{"compound": "β-Fe2PO5", "experimental value": "Fe2PO5 (Pnma): ordered moment 4.22 μB (for Fe, the larger of two iron sites, at 12.1 K)", "method": "r²SCAN", "density of electronic states g(E) within roughly 0.4 eV on either side of the Fermi level [states/eV per atom]": 0.141, "maximum local spin moment [μB]": 3.899}
{"compound": "triclinic Li2Al2SiGe3O12", "space_group": "P1, no. 1", "system": "under uniaxial strain of -1.6% in the [100] direction", "method": "PET-OMat-S (machine-learned potential)", "strain energy [meV/atom]": 1.408, "uniaxial stress (tension positive) [GPa]": -2.574}
{"compound": "stishovite (SiO2)", "space_group": "P42/mnm, no. 136", "experimental value": "a = 4.179, c = 2.665 Å (stishovite, 298 K, X-ray diffraction), density 4.289 g/cm³ (stishovite)", "method": "PBE", "cell parameter a [Å]": 4.234, "unit-cell parameter c [Å]": 2.693, "calculated density [g cm⁻³]": 4.133, "average distance from each atom to its closest neighbor [Å]": 1.775}
{"compound": "cubic barium titanium tin oxide Ba2TiSnO6", "space_group": "Fm-3m, no. 225", "system": "(110)-plane biaxial strain: +0.75%", "method": "PBE", "static εr": 40.8}